Calculated properties

Calculations on substitutional Bi on the Se site (BiSe) in InSbSeTe₂ (space group R3m) (with 14.3% bismuth) with PBE+D3(BJ) yield a lattice constant a of 4.201 Å, a lattice constant c of 28.66 Å, a mean distance from the doped site to its 3 nearest neighbours of 2.968 Å and a change in volume per atom of 0.793 %.

Calculations on substitutional In on the Sn site (InSn) in cubic K₂Sn₂O₃ (1 out of 8) with PBEsol yield a lattice constant a of 8.308 Å, a mean distance from the doped site to its 3 nearest neighbours of 2.131 Å and a change in volume per atom of -0.301 %.

Calculations on Nb₂S₃Te (space group Pmn2₁) with PBE+D3(BJ) yield a lattice constant a of 3.281 Å, a lattice constant b of 5.897 Å, a lattice constant c of 12.77 Å, a density of 5.507 g/cm³, a mean distance to the nearest neighbour of 2.513 Å and a mean spacing of the layers of 6.383 Å.

Calculations on Tl substituting for Cd (next to 4 Se) in CdZnSSe (space group Cm) (under +1.5% of biaxial strain in the (11-20) plane (on the ordered crystal's own axes), 12.5% Tl) with LDA yield a lattice constant a of 7.008 Å, a lattice constant b of 3.954 Å, a lattice constant c of 13.46 Å, a mean distance from the doped site to its 4 nearest neighbours of 2.730 Å and a change in volume per atom of 0.681 %.

Calculations on Al2AsSb (space group R3m) with PBE yield a lattice constant a of 4.231 Å and a lattice constant c of 20.76 Å.

With PBEsol, we obtain for substitutional As on the S site (AsS) (site 1 of 6) in CdZnS₂ (space group P3m1) (with 5.56% arsenic) a lattice constant a of 3.945 Å, a lattice constant c of 19.59 Å, a mean distance from the doped site to its 4 nearest neighbours of 2.416 Å and a change in volume per atom of 0.809 %.

With PBE, we obtain for InAlO₃ (space group R32) a lattice constant a of 5.240 Å and a lattice constant c of 13.76 Å.

Calculations on BaTiO₃ (space group Cmm2) (+3% biaxial strain in the (110) plane) with PBE yield a lattice constant a of 5.576 Å, a lattice constant b of 5.821 Å and a lattice constant c of 4.354 Å.

Calculations on substitutional In on the Si site (InSi) (site 1 of 5) in Ge₇Si₅ (space group P3m1) (1 out of 15) with r²SCAN yield a lattice constant a of 3.965 Å, a lattice constant c of 19.33 Å, a mean distance from the doped site to its 4 nearest neighbours of 2.552 Å and a change in volume per atom of 1.670 %.

Calculations on substitutional Zn on the Al site (ZnAl) (site 2 of 4) in kyanite (Al₂SiO₅) (space group P-1) (1 out of 8) with PBE yield a lattice constant a of 5.704 Å, a lattice constant b of 7.258 Å, a lattice constant c of 7.947 Å, a mean distance from the doped site to its 6 nearest neighbours of 2.058 Å and a change in volume per atom of 2.098 %.

With PBEsol, we obtain for Sr2PbO4-type Cd₂SnO₄ a lattice constant a of 5.578 Å, a lattice constant b of 9.917 Å, a lattice constant c of 3.199 Å, a density of 7.649 g/cm³, a mean distance to the nearest neighbour of 2.132 Å and a shortest distance between two atoms of 2.059 Å. Experimentally, Cd2SnO4 (Pbam) has a = 5.546, b = 9.888, c = 3.193 Å (diffraction, on the paper's own axes).

With r²SCAN, we obtain for hexagonal MnFeP (space group P-62m) a lattice constant a of 6.107 Å, a lattice constant c of 3.208 Å, a density of 6.816 g/cm³, a mean distance to the nearest neighbour of 2.328 Å and a mean distance from P to its 9 nearest neighbours of 2.376 Å.

Calculations on S substituting for P in CdPSe3 (space group R-3) (12.5% S) with r2SCAN+D3(BJ) yield a lattice constant a of 6.547 Å, a lattice constant c of 19.99 Å, a mean distance from the doped site to its 4 nearest neighbours of 2.348 Å and a change in volume per atom of 0.204 %.

Calculations on GaInAsBi (space group P3m1) with LDA yield a lattice constant a of 4.333 Å, a lattice constant c of 7.135 Å, a density of 6.706 g/cm³, a mean distance to the nearest neighbour of 2.554 Å and a shortest distance between two atoms of 2.448 Å.

Calculations on SnGe₆Si (space group P3m1) with PBE yield a lattice constant a of 4.125 Å and a lattice constant c of 13.53 Å.

Calculations on WSiC2 (space group R3m) with r²SCAN yield a lattice constant a of 3.100 Å and a lattice constant c of 16.75 Å.